{"compound": "TiTa2VS8", "space_group": "P2/m", "method": "r2SCAN+rVV10", "D(E) averaged from about 0.4 eV below to about 0.4 eV above E_F [states/eV per atom]": 0.412, "spin polarization around the Fermi energy [%]": 32.30, "largest single-site spin moment (m_max) [μ_B]": 1.585}
{"compound": "C10H4P2S2", "space_group": "P21/c", "method": "r2SCAN+D3(BJ)", "remark": "doubtful: the k-mesh, or the interpolation on it, may be too coarse", "D(E) averaged from about 0.4 eV below to about 0.4 eV above E_F [states/eV per atom]": 0.112}
{"compound": "Ni6Pt2Fe6PdCo", "space_group": "Cm", "method": "DFT (PBEsol)", "D(E) averaged from about 0.4 eV below to about 0.4 eV above E_F [states/eV per atom]": 1.044, "spin polarization around the Fermi energy [%]": -50.90, "largest single-site spin moment (m_max) [μ_B]": 2.796}
{"compound": "tantalum molybdenum selenide Ta4MoSe10", "space_group": "R3m", "method": "r2SCAN+rVV10", "D(E) averaged from about 0.4 eV below to about 0.4 eV above E_F [states/eV per atom]": 0.513}
{"compound": "1T-titanium diselenide", "system": "at 4 GPa, starting from the P-3c1 structure", "method": "DFT-LDA", "remark": "doubtful", "D(E) averaged from about 0.4 eV below to about 0.4 eV above E_F [states/eV per atom]": 0.342}
{"compound": "Nb6C5N", "space_group": "P-31m", "system": "ε_biax = -1% in the (0001) plane", "method": "DFT (PBEsol)", "D(E) averaged from about 0.4 eV below to about 0.4 eV above E_F [states/eV per atom]": 0.433, "energy difference ΔE with respect to the unstrained lattice [meV per atom]": 4.722, "average in-plane stress (tensile positive) [GPa]": -6.319}
{"compound": "RbPdAu3C6N6", "space_group": "P312", "method": "DFT (PBEsol)", "remark": "doubtful: the average over energy may be far from the value at the Fermi level itself, and can even change the other way", "D(E) averaged from about 0.4 eV below to about 0.4 eV above E_F [states/eV per atom]": 0.329}
{"compound": "intermetallic VAu2", "space_group": "Cmcm", "system": "ε_biax = -1% in the (001) plane", "method": "DFT (PBEsol)", "D(E) averaged from about 0.4 eV below to about 0.4 eV above E_F [states/eV per atom]": 0.934, "largest single-site spin moment (m_max) [μ_B]": 1.817, "energy difference ΔE with respect to the unstrained lattice [meV per atom]": 2.945, "average in-plane stress (tensile positive) [GPa]": -3.942}
{"compound": "tantalum cobalt silicide TaCoSi", "space_group": "P42/mmc", "method": "DFT-LDA", "D(E) averaged from about 0.4 eV below to about 0.4 eV above E_F [states/eV per atom]": 0.673}
{"compound": "hafnium vanadium oxide Hf3V2O10", "space_group": "R-3m", "method": "r2SCAN meta-GGA", "D(E) averaged from about 0.4 eV below to about 0.4 eV above E_F [states/eV per atom]": 0.304, "spin polarization around the Fermi energy [%]": 99.68, "largest single-site spin moment (m_max) [μ_B]": 1.137}
{"compound": "MoNbSiC3", "space_group": "P3m1", "method": "DFT (PBEsol)", "D(E) averaged from about 0.4 eV below to about 0.4 eV above E_F [states/eV per atom]": 0.360}
{"compound": "iron cobalt palladium boride Fe4Co3PdB4", "space_group": "Amm2", "system": "under +3.6% shear between [100] and [010]", "method": "DFT (PBEsol)", "D(E) averaged from about 0.4 eV below to about 0.4 eV above E_F [states/eV per atom]": 0.899, "spin polarization around the Fermi energy [%]": -31.69, "largest single-site spin moment (m_max) [μ_B]": 1.871, "energy difference ΔE with respect to the unstrained lattice [meV per atom]": 4.233, "shearing stress [GPa]": 4.213}
{"compound": "Ti8AgPdZn2", "space_group": "I4/mmm", "method": "r2SCAN+D3(BJ)-ATM", "D(E) averaged from about 0.4 eV below to about 0.4 eV above E_F [states/eV per atom]": 0.661}
{"compound": "MnAu7", "space_group": "Fm-3m", "system": "on the lattice of MnRh7", "method": "r2SCAN meta-GGA", "D(E) averaged from about 0.4 eV below to about 0.4 eV above E_F [states/eV per atom]": 0.347, "largest single-site spin moment (m_max) [μ_B]": 4.128}
{"compound": "WMoTa2Si2C6", "space_group": "Cm", "method": "vdW-DF3-opt2", "D(E) averaged from about 0.4 eV below to about 0.4 eV above E_F [states/eV per atom]": 0.425}
{"compound": "intermetallic Mn3Pt", "space_group": "P-4m2", "method": "r2SCAN meta-GGA", "D(E) averaged from about 0.4 eV below to about 0.4 eV above E_F [states/eV per atom]": 0.620, "largest single-site spin moment (m_max) [μ_B]": 3.492, "lab value": "Mn3Pt (Pm-3m): ordered moment 3 μB (for Mn, 77 K, neutron powder diffraction)"}